Simulation summary

Rh2Co3Ni (C2/m), +1% [001] uniaxial strain by HSE06 → mean atomic volume 12.9 Å³/atom
HP-Bi2O3 (P31c), -0.8% biaxial strain in the (0001) plane by r2SCAN → mean atomic volume 15.8 Å³/atom [measured: unstrained Bi2O3 (P-421c): volume 16.88 Å³/atom (diffraction)]
Ga2Al3P3As2 (R3m), (0001) biaxial strain, ε = +1% by r2SCAN → mean atomic volume 21.7 Å³/atom
Ni8Sn (I4/mmm), +1.5% biaxial strain in the (001) plane by HSE06 (remark: doubtful: it relaxed to a cell whose proportions differ from the given one's by over 8%) → mean atomic volume 12.2 Å³/atom
W5Pb (Cmmm) by PBEsol → mean atomic volume 16.7 Å³/atom
NaAlI4 (I-4) by SG4 (remark: doubtful: it relaxed to a cell whose proportions differ from the given one's by over 8%) → mean atomic volume 49.2 Å³/atom [measured: NaAlI4 (Pnma): volume 41.29 Å³/atom (diffraction)]
Ba2ZrPbO6 (Fm-3m), +1% uniaxial strain along [111] by r2SCAN → mean atomic volume 15.3 Å³/atom
TaCoNi2 (Fmmm) by EAM (force field) → mean atomic volume 12.0 Å³/atom
NaBaSF (P4/nmm), +3.6% [001] uniaxial strain by MACE-MPA-0 (machine-learned potential) → mean atomic volume 23.6 Å³/atom
ordered Mg0.8Zn0.2S (R3m) by HSE06 → mean atomic volume 22.1 Å³/atom
La2ScSbTe6 (Cm) by HSE06+D3(BJ) → mean atomic volume 33.3 Å³/atom
beta-Ga2Se3 (Cc), +0.8% biaxial strain in the (001) plane by PBEsol → mean atomic volume 24.7 Å³/atom [measured: unstrained Ga2Se3 (Cc): volume 24.56 Å³/atom (diffraction)]